Computed values

crystal  symmetry  system  functional  remark  result  measured
AuCrSe$_2$  P$\bar{3}$m1  -  RPBE  -  average DOS within approximately ±0.2 eV of the Fermi level 0.246 states/eV per atom; mean Fermi velocity ⟨v$_F$⟩ 3.854 10⁵ m/s; degree of spin polarisation around E$_F$ 41.40 %; largest on-site spin moment 3.052 μB  -
D019 Ti$_3$Ga  P6$_3$/mmc  +0.75% uniaxial strain along [11-20]  PET-MAD-S 1.6+D3(BJ) (machine-learned potential)  -  E$_{strained}$ − E$_{unstrained}$ 0.298 meV per atom; uniaxial stress σ (positive in tension) 0.861 GPa  -
NiFe  R$\bar{3}$m  -  DFT-PBEsol  -  total magnetic moment per atom 1.61 μ_B/atom  Fe0.5Ni0.5 (alloy, Fm-3m): saturation moment per atom 1.69 μB (experimental value quoted from Swartzendruber et al.)
WVO4  P21/c  no spin  PBE+U  -  theoretical band gap 0.00 eV  -
AlCu  R-3m  -  DFT-PBEsol  -  average DOS within approximately ±0.2 eV of the Fermi level 0.312 states/eV per atom; mean Fermi velocity ⟨v$_F$⟩ 9.833 10⁵ m/s  -
CsCl-type RbCl  -  +3.6% uniaxial strain along [110]  SevenNet-l3i5 (machine-learned potential)  -  lowest Γ-point phonon frequency excluding acoustic modes (imaginary reported as negative) 62.90 cm^-1  -
ordered AlP$_{0.375}$As$_{0.625}$  Amm2  -  GFN1-xTB (tight binding)  -  bulk modulus 69 GPa  -
K$_2$CuLaCl$_6$  Fm$\bar{3}$m  -  HSE06+D3(BJ)  -  theoretical lowest direct bandgap 4.238 eV  -
beta-Ge3N4  P63/m  -1% uniaxial strain along [0001]  HSE06@PBE  -  theoretical lowest direct bandgap 3.323 eV  -
ordered Mg$_{0.625}$Cd$_{0.375}$S  Cmm2  -  DFT-PBE  doubtful: it includes the strain energy of another functional's geometry  configurational energy (P$\bar{4}$ ordering taken as zero) 1.451 meV per atom  -
monoclinic BaBiO3  C2/m  +3.38% shear strain between [100] and [010]  PET-OMat-S (machine-learned potential)  -  E$_{strained}$ − E$_{unstrained}$ 2.313 meV per atom; shearing stress 1.352 GPa  -
γ′-Fe$_4$C  -  -  DFT-PBE  -  total magnetic moment per atom 1.64 μ_B/atom  -
MnCo  P4/mmm  -1% biaxial strain in the (110) plane  DFT-PBEsol  -  total magnetic moment per atom 0.39 μ_B/atom  -
ordered PtGe$_{0.25}$Si$_{0.75}$  R3  on the lattice of Co4GeSi3  SevenNet-l3i5 (machine-learned potential)  -  lowest Γ-point phonon frequency excluding acoustic modes (imaginary reported as negative) 80.33 cm^-1  -
K1 O6 Ta1 Ti2  P4mm, #99  -  DFT-PBE  not the ground state  total magnetic moment per atom 0.14 μ_B/atom  -
Co$_3$VAlO$_6$  Cm  -  PBE+U  -  enthalpy of formation -1.91 eV per atom  -
ordered Cs$_{0.5}$K$_{0.5}$Fe$_2$As$_2$  Cmmm  -2.25% uniaxial strain along [100], other dimensions held  DFT-PBE  -  average DOS within approximately ±0.2 eV of the Fermi level 0.781 states/eV per atom; degree of spin polarisation around E$_F$ -62.26 %; largest on-site spin moment 0.972 μB; E$_{strained}$ − E$_{unstrained}$ 3.397 meV per atom; uniaxial stress σ (positive in tension) -2.234 GPa  -
LaLuAl$_2$O$_6$  R32  -1.2% biaxial strain in the (0001) plane  DFT-PBEsol  -  theoretical lowest direct bandgap 4.996 eV  -
antifluorite Li$_2$Te  Fm$\bar{3}$m  -  DFT (r2SCAN)  -  lowest Γ-point phonon frequency excluding acoustic modes (imaginary reported as negative) 251.2 cm^-1; average ε$_∞$ 4.559; n$_∞$ (orientational average) 2.135; double refraction (n$_e$ − n$_o$) 0.000  -
Sb$_2$RuAlO$_6$  C2/m  -  DFT-PBEsol  -  density ρ 6.668 g/cm3; mean nearest-neighbour distance 1.939 Å; a-axis lattice constant 5.794 Å; unit cell dimension b 5.311 Å; c-axis lattice parameter 7.577 Å; conventional unit-cell parameter β 92.75 °  -
TiCrAlC  P$\bar{3}$m1  +2% biaxial strain in the (0001) plane  DFT-PBE  -  mean atomic volume 12.8 Å³/atom  -
ordered Ge$_{0.75}$Si$_{0.25}$O$_2$  R$\bar{3}$  -  HSE06@PBE  -  theoretical lowest direct bandgap 3.367 eV  -
Mn$_3$ZnO$_4$  R$\bar{3}$m  -  DFT-PBEsol  -  density ρ 5.962 g/cm3; mean nearest-neighbour distance 2.167 Å; a-axis lattice constant 3.073 Å; c-axis lattice parameter 30.06 Å; average distance from the Zn site to its 6 nearest neighbors 2.153 Å  -
ordered InSe$_{0.5}$S$_{0.5}$  Pm  Pm order with 50% unlike pairs  PET-MAD-S 1.6+D3(BJ) (machine-learned potential)  -  enthalpy of formation -0.71 eV per atom  -
ordered Ta$_{0.25}$Nb$_{0.75}$Bi  Pmm2  -1% uniaxial strain along [001]  DFT-PBE  -  mean atomic volume 23.2 Å³/atom  -
In$_3$PAs$_2$  P3m1  -  DFT-PBE  -  bulk modulus 52 GPa  -
ordered In$_{0.25}$Ga$_{0.75}$Te  P3m1  -  r²SCAN+D3(BJ)  -  conduction-band effective mass 0.32 m_e  -
ScTaTi$_4$  F$\bar{4}$3m  on the lattice of ScTaV4  DFT-PBEsol  -  total magnetic moment per atom 0.50 μ_B/atom  -
Fe$_2$CoNi  P2/m  -2.4% biaxial strain in the (100) plane  DFT-PBE  -  average DOS within approximately ±0.2 eV of the Fermi level 0.958 states/eV per atom; degree of spin polarisation around E$_F$ -66.70 %; largest on-site spin moment 2.579 μB; E$_{strained}$ − E$_{unstrained}$ 18.51 meV per atom; average in-plane stress (tensile positive) -10.96 GPa  -
HfTaSi$_4$  F222  -  revTPSS  -  average DOS within approximately ±0.2 eV of the Fermi level 0.231 states/eV per atom  -
Ni4Al2BiSb  Pm  -  DFT (r2SCAN)  doubtful: it includes the strain energy of another functional's geometry  enthalpy of formation -0.19 eV per atom  -
rock-salt ScSb  -  -  DFT-PBE  -  bulk modulus 66 GPa  bulk modulus 58 GPa